Computed values

La3Rh2Zn9 [Immm] by DFT-r2SCAN -> electron occupation of the 3d subshell per zinc atom 10, centre of gravity of the occupied Zn 3d states with respect to the Fermi energy -7.39 eV
BaSr₃Ca₂Mo₂O₁₂ [R3m, No. 160] by DFT-r2SCAN -> Ba-site Vzz 1.10 ×10²¹ V/m², EFG asymmetry (Ba) 0.00, magnitude of CQ(Ba) 6.30 MHz, highest zero-field quadrupole resonance frequency of the Ba nuclei 3.15 MHz
CaSb₄Te₇ [P3̄m1, No. 164] by r²SCAN+rVV10 shifted to the HSE06 gap -> n⊥c (λ = 589 nm) 4.60, RI at 589 nm (along c) 6.79
CsBaCo2Br8 [P-1] by DFT-HSE06 -> calculated Eg^dir 1.15 eV
Pd₃PtBi₂ [Immm, No. 71] by DFT-r2SCAN -> average Bader charge of Pd -0.24 e, average Bader charge of Pt -0.48 e, average Bader charge of Bi 0.60 e
YScSeS [R3m] by DFT-r2SCAN -> average Bader charge of Y 1.72 e, average Bader charge of Sc 1.54 e, average Bader charge of Se -1.45 e, average Bader charge of S -1.81 e
ScMgIr₂ [P4/mmm, No. 123] by DFT-r2SCAN -> electron occupation of the 3d subshell per scandium atom 1.9, centre of gravity of the occupied Sc 3d states with respect to the Fermi energy -2.45 eV, electron occupation of the 5d subshell per iridium atom 8.3, centre of gravity of the occupied Ir 5d states with respect to the Fermi energy -2.32 eV
MgPtAl₄ [Cmcm, No. 63] by DFT-r2SCAN -> Im ε_inter at ħω = 0.5 eV 97, Im ε_inter at ħω = 0.75 eV 56, Im ε_inter at ħω = 1 eV 45, Im ε_inter at ħω = 1.25 eV 32, Im ε_inter at ħω = 1.5 eV 29, Im ε_inter at ħω = 2 eV 28
YNi₃Sn₂ [P6̄2m, No. 189], 119Sn Mössbauer parameters by DFT-r2SCAN -> average isomer shift relative to CaSnO₃ or SnO₂ 1.55 mm/s
CaAuCdIn [Cmc21] by DFT-r2SCAN -> volume 23.4 Å^3/atom
YZrZn₃ [Cmcm, No. 63] by DFT-r2SCAN -> Y-site Vzz -2.66 ×10²¹ V/m², EFG asymmetry (Y) 0.34, Zr-site Vzz -6.27 ×10²¹ V/m², EFG asymmetry (Zr) 0.52, magnitude of CQ(Zr) 26.7 MHz, highest zero-field quadrupole resonance frequency of the Zr nuclei 7.64 MHz
AuS2O6F2 [P-1] by r²SCAN+rVV10 -> volume 14.1 Å^3/atom
Sc₂RuSi₂ [C2/m, No. 12] by DFT-r2SCAN -> orbital-resolved DOS at EF for Sc 3d (eV⁻¹ per Sc atom) 0.80, orbital-resolved DOS at EF for Ru 4d (eV⁻¹ per Ru atom) 0.53, orbital-resolved DOS at EF for Si 3p (eV⁻¹ per Si atom) 0.20
Zr₂VIr₃ [P6₃/mmc, No. 194] by DFT-r2SCAN -> Fermi-level DOS including spin-orbit effects 0.93 per eV per atom, atomization energy per atom with SOC 6.70 eV atom⁻¹
CaMnAmTiO6 [Pc] by r²SCAN+U -> opposite-spin valence band edge below the VBM 0.40 eV, width of the fully spin-polarized energy window above the CBM 0.32 eV
Ag₄Br₃Cl₂ [C2/c, No. 15] by r²SCAN+rVV10 -> orbital-resolved DOS at EF for Ag 4d (eV⁻¹ per Ag atom) 0.69, orbital-resolved DOS at EF for Br 4p (eV⁻¹ per Br atom) 0.96, orbital-resolved DOS at EF for Cl 3p (eV⁻¹ per Cl atom) 0.64
maricite-type sodium iron phosphate by DFT-HSE06 -> calculated energy band gap 3.92 eV
HfGeTe₄ [Cmc2₁, No. 36] by DFT-HSE06 -> calculated Eg^dir 0.87 eV, calculated SOC-corrected band gap 0.65 eV, calculated minimum direct band gap with spin-orbit coupling 0.73 eV; vs experiment: band gap = 0.6 eV (UV-vis-NIR absorption)
Na3Ag3W2O6F6 [R-3] by GW (G₀W₀@r²SCAN) -> calculated energy band gap 4.38 eV
KCaVBr₆ [C2/c, No. 15] by r²SCAN+U+rVV10 -> Curie point 0.49 K, mean-field critical temperature 0.79 K, ΘCW 0.79 K, width of the magnon spectrum 0.49 meV
C₁₂H₂₄Ca₂CoN₆O₂₄ [P1̄, No. 2] by r²SCAN+U+rVV10 -> ΘCW -0.10 K
VCl₄ (vanadium tetrachloride) [P1̄, No. 2] by r²SCAN+U+rVV10 -> elastic shear modulus 5.4 GPa, E 13.4 GPa, Poisson ratio (ν) 0.24, volumetric mass density 2.29 g cm⁻³, bulk modulus under hydrostatic loading 8.6 GPa, AU 0.19
Zr₄InSnC₂ [P6̄m2, No. 187] by DFT-r2SCAN -> intensity reflection coefficient at 450 nm 46 %, intensity reflection coefficient at 550 nm 49 %, intensity reflection coefficient at 633 nm 50 %, intensity reflection coefficient at 650 nm 50 %
YRhGa [Pnma, No. 62] by DFT-r2SCAN -> L* value 78, redness (a*) 1, b* value 1, CIELAB chroma C* 2
CaAg₂F₈ [C2/c, No. 15] by DFT-r2SCAN -> ΔEf -1.99 eV atom⁻¹
Ca₂Au₁₅Sn₂ [R3̄m, No. 166] by DFT-r2SCAN -> Im ε_inter at ħω = 3 eV 9.0, Im ε_inter at ħω = 5 eV 5.0
CrP (chromium monophosphide) [P6₃/mmc, No. 194] by DFT-r2SCAN -> net spin moment 0.00 μB/atom
Ta5Mo4Ir [P4/mmm] by DFT-r2SCAN -> ΔEf -0.29 eV atom⁻¹
Ta₂RhAu [P4mm, No. 99] by DFT-r2SCAN -> calculated SOC-corrected band gap 0.00 eV
Ni₂PdAs [Cmcm, No. 63] by DFT-r2SCAN -> volume-normalised absorption cross-section of a small spherical particle in water over 400–700 nm 19 μm²/μm³, volume-normalised absorption cross-section of a small spherical particle in water over 700–1350 nm 5.4 μm²/μm³
C10H24Cl3CuN [P-1] by r²SCAN+rVV10 shifted to the HSE06 gap -> n(0) 1.65, clamped-ion dielectric permittivity ε(∞) 2.71, refractive index at 589 nm 1.68, birefringence in the long-wavelength limit 0.102, Δn(589 nm) 0.137, reciprocal dispersive power 22
Lu₂OsPd [P4/mmm, No. 123] by DFT-r2SCAN -> volume-normalised absorption cross-section of a small spherical particle in water over 400–700 nm 18 μm²/μm³, volume-normalised absorption cross-section of a small spherical particle in water over 700–1350 nm 5.5 μm²/μm³